Computed values

[SevenNet-0 (machine-learned potential)] CuMg4As3 in P-6m2, at 2 GPa: mean atomic volume = 20 Å³ per atom
[r2SCAN] La3NbO7 in Cmcm, orthorhombic: mean atomic volume = 15 Å³ per atom; vs measured: volume = 15.01 Å³/atom (diffraction)
[MACE-MPA-0 (machine-learned potential)] AuNaTe4 in P2/c (remark: doubtful: it relaxed to a cell whose proportions differ from the given one's by over 8%): mean atomic volume = 33 Å³ per atom
[PBE] GaAlP2 in P3m1, trigonal: mean atomic volume = 21 Å³ per atom
[r2SCAN] KNaO in F-43m, cubic, at 15 GPa: mean atomic volume = 14 Å³ per atom
[PBEsol] SrBaZr2O6 in Pmm2: mean atomic volume = 14 Å³ per atom
[PET-OMat-S (machine-learned potential)] wurtzite InP in P63mc, +2.4% uniaxial strain along [0001]: mean atomic volume = 27 Å³ per atom; vs measured: unstrained InP (F-43m): volume = 25.03 Å³/atom (diffraction)
[AM05] Ga3N2As in I-4m2, tetragonal, -1.5% biaxial strain in the (100) plane: mean atomic volume = 14 Å³ per atom
[PBE] InAl2P3 in P3m1: mean atomic volume = 23 Å³ per atom
[PET-MAD-S 1.6 (machine-learned potential)] NbC (columbium carbide) in P6_3/mmc, hexagonal: mean atomic volume = 11 Å³ per atom; vs measured: NbC (Fm-3m): volume = 11.16 Å³/atom (diffraction)
[LDA] NaGe5 in P-421m: mean atomic volume = 20 Å³ per atom
[PBE] Au2ScGaO4 in P-3m1, trigonal: mean atomic volume = 13 Å³ per atom
[PET-MAD-S 1.6 (machine-learned potential)] Cs2Pb2Cl3IBr2 in Pmm2, orthorhombic, +2% biaxial strain in the (001) plane: mean atomic volume = 42 Å³ per atom
[PBE] Cs6OCl4 in R-3c, rhombohedral, -1% biaxial strain in the (0001) plane: mean atomic volume = 40 Å³ per atom; vs measured: unstrained Cs6OCl4 (R-3c): volume = 38.18 Å³/atom (diffraction)
[PBEsol] ZnO (zinc monoxide) in F-43m, cubic: mean atomic volume = 12 Å³ per atom; vs measured: ZnO (P63mc): volume = 11.90 Å³/atom (293 K, diffraction)
[optB88-vdW] LaLuAl2O6 in R32, rhombohedral: mean atomic volume = 11 Å³ per atom
[PET-MAD-S 1.6 (machine-learned potential)] SrCaSn2O6 in Fm-3m, cubic, at 2.5 GPa: mean atomic volume = 13 Å³ per atom
[PBEsol] ZrBeSi in P6_3/mmc, hexagonal: mean atomic volume = 14 Å³ per atom
[PBE+D3] CuAlAsBr in R3m, rhombohedral: mean atomic volume = 22 Å³ per atom
[PBEsol] MgVO3 in Cmcm, orthorhombic: mean atomic volume = 14 Å³ per atom; vs measured: MgVO3 (Cmmm): volume = 13.88 Å³/atom (diffraction)
[LDA] NiAs-type chromium monoantimonide, at 7.5 GPa: mean atomic volume = 17 Å³ per atom; vs measured: CrSb (P63/mmc) at ambient pressure: volume = 19.88 Å³/atom (diffraction)
[PBE] SrYZnTaO6 in F-43m, cubic: mean atomic volume = 13 Å³ per atom
[PBEsol] SrMn2BiO6 in I4mm, spins alternating (101) planes: mean atomic volume = 11 Å³ per atom
[TPSS] In3AlN4 in Cm, +1.5% biaxial strain in the (001) plane: mean atomic volume = 15 Å³ per atom
[PW91] Ta (elemental tantalum) in Fm-3m, cubic: mean atomic volume = 19 Å³ per atom; vs measured: Ta (P-421m): volume = 18.44 Å³/atom (295 K, diffraction)
[PET-OMat-S (machine-learned potential)] RuCoNi2Si8 in P4mm, tetragonal, -1.5% biaxial strain in the (100) plane: mean atomic volume = 13 Å³ per atom
[GFN1-xTB (tight binding)] InGaPAs in P3m1, trigonal: mean atomic volume = 24 Å³ per atom
[PET-OMat-S (machine-learned potential)] Sr2NiMoO6 in Fm-3m, +1% biaxial strain in the (001) plane: mean atomic volume = 13 Å³ per atom; vs measured: unstrained Sr2NiMoO6 (I4/m): volume = 12.16 Å³/atom (diffraction)
[MACE-MPA-0 (machine-learned potential)] YSc2InN4 in P2/m, +1.5% biaxial strain in the (001) plane: mean atomic volume = 13 Å³ per atom
[r2SCAN] HfNbTi2O8 in Cm, monoclinic, +1.5% biaxial strain in the (001) plane: mean atomic volume = 13 Å³ per atom
[PET-OMat-S (machine-learned potential)] NbVO4 in I4_1md, tetragonal: mean atomic volume = 12 Å³ per atom
[GFN1-xTB (tight binding)] Sn5Si3 in P-43m, cubic: mean atomic volume = 29 Å³ per atom